DFT results

Formula, Space group, System, Theory, Remark, Result, experiment
Ga4CaO7, "C2/c, #15", "substitutional sulfur on the oxygen site (site 1 of 4), on 1 of 14 sublattice sites", evGW@r²SCAN, -, calculated max. energy gap near EF 4.437 eV; calculated energy gap between occupied and unoccupied states 4.437 eV, -
Sr4As2Te, "Fd-3m, #227", -, r²SCAN+D4, -, calculated max. energy gap near EF 1.580 eV; calculated energy gap between occupied and unoccupied states 1.580 eV, -
Cs2CuAuCl6, I4/mmm, "O substituting for Cl (next to 1 Au), 1 in 18", r²SCAN, -, calculated max. energy gap near EF 1.835 eV; calculated energy gap between occupied and unoccupied states 0.451 eV, -
ordered WS0.5Se1.5, "P3m1, #156", -, HISS, -, calculated max. energy gap near EF 1.249 eV; calculated energy gap between occupied and unoccupied states 1.249 eV, -
AgPt2Se4, "P2/m, #10", "neutral silver vacancy, calculated in a cell of 28 atoms", TASK, "doubtful: the moment doesn't fit the electron count, so bands are partly filled on this k-mesh", calculated max. energy gap near EF 0.419 eV; calculated energy gap between occupied and unoccupied states 0.000 eV, -
ScAsS3, "Pnma, #62", -, rVV10, -, calculated max. energy gap near EF 0.868 eV; calculated energy gap between occupied and unoccupied states 0.868 eV, -
ordered Mg0.5Zn0.5S0.5Se0.5, "Cm, #8", "substitutional phosphorus on the selenium site (next to 4 Zn), doped with 16.7% phosphorus", HSE, -, calculated max. energy gap near EF 2.684 eV; calculated energy gap between occupied and unoccupied states 0.000 eV, -
Cd4ZnS5, I-4, -, DD-RSH-CAM, -, calculated max. energy gap near EF 2.640 eV; calculated energy gap between occupied and unoccupied states 2.640 eV, -
MgCdTe2, P1, "Ag substituting for Cd (site 1 of 2), 1 in 8", HSE, -, calculated max. energy gap near EF 2.201 eV; calculated energy gap between occupied and unoccupied states 0.000 eV, -
NaLiTe, P-62m, "Bi substituting for Te (next to 6 Li and 3 Na), 16.7% Bi", HSE, -, calculated max. energy gap near EF 2.487 eV; calculated energy gap between occupied and unoccupied states 0.000 eV, -
Ca3SiO, "Imma, #74", -, PBE0-1/3, -, calculated max. energy gap near EF 1.565 eV; calculated energy gap between occupied and unoccupied states 1.565 eV, "band gap 0.87 eV (powder, diffuse reflectance)"
AgRbO2, "Pmmm, #47", "substitutional fluorine on the oxygen site, on 1 of 16 sublattice sites", HSEsol, -, calculated max. energy gap near EF 0.929 eV; calculated energy gap between occupied and unoccupied states 0.929 eV; total spin moment ms of the cell 1 μ_B; highest spin magnetic moment among all atomic sites 0.211 μ_B, -
chalcopyrite InCuTe2, -, "substitutional lead on the copper site, on 1 of 8 sublattice sites", r²SCAN+rVV10, -, calculated max. energy gap near EF 0.323 eV; calculated energy gap between occupied and unoccupied states 0.000 eV, undoped InCuTe2 (I-42d): band gap 1.0 eV
Zn3Cd3S4Se2, "P-4m2, #115", -, HSEsol, -, calculated max. energy gap near EF 2.055 eV; calculated energy gap between occupied and unoccupied states 2.055 eV, -
BiHgCsF6, "P312, #149", "neutral fluorine vacancy, calculated in a cell of 27 atoms", r²SCAN, -, calculated max. energy gap near EF 1.715 eV; calculated energy gap between occupied and unoccupied states 0.943 eV, -
B-V2O5, C2/c, "Bi substituting for V, 1 in 8", r²SCAN, -, calculated max. energy gap near EF 1.649 eV; calculated energy gap between occupied and unoccupied states 1.649 eV, undoped V2O5 (Pmmn): band gap 2.1 eV
ordered Rb1.5Na0.5WO4, "P-3m1, #164", "substitutional sulfur on the oxygen site (2-fold site), on 1 of 24 sublattice sites", HSE, -, calculated max. energy gap near EF 5.336 eV; calculated energy gap between occupied and unoccupied states 5.336 eV, -
ZnCd5S4Se2, "Cm, #8", -, GGA-PBEsol, -, calculated max. energy gap near EF 0.866 eV; calculated energy gap between occupied and unoccupied states 0.866 eV, -
Cr2MnSe4, "P-1, #2", -, r²SCANh, -, calculated max. energy gap near EF 1.138 eV; calculated energy gap between occupied and unoccupied states 1.138 eV; highest spin magnetic moment among all atomic sites 4.353 μ_B, -
2H-NiBaO3, "P63/mmc, #194", "substitutional arsenic on the nickel site, on 1 of 6 sublattice sites", DD-r²SCANH, "doubtful: the run may have ended in a false, metastable or unconverged electronic or spin state", calculated max. energy gap near EF 2.095 eV; calculated energy gap between occupied and unoccupied states 0.000 eV, -
Ga3As2Sb, "P-4m2, #115", "neutral antimony vacancy, calculated in a cell of 24 atoms", HSE, -, calculated max. energy gap near EF 0.260 eV; calculated energy gap between occupied and unoccupied states 0.000 eV, -
chalcopyrite CuInS2, I-42d, "Mo substituting for Cu, 25% Mo", HSE, -, calculated max. energy gap near EF 0.275 eV; calculated energy gap between occupied and unoccupied states 0.000 eV, undoped CuInS2 (I-42d): band gap 1.53 eV (bulk)
NaIn2GaF6, Fm-3m, "neutral In-on-Ga antisite, 40-atom cell", r²SCANh, -, calculated max. energy gap near EF 3.833 eV; calculated energy gap between occupied and unoccupied states 3.833 eV, -
ZnN4H8Cl2, C2/m, "Se substituting for Cl, 1 in 6", GGA-PBEsol, -, calculated max. energy gap near EF 3.611 eV; calculated energy gap between occupied and unoccupied states 0.000 eV, -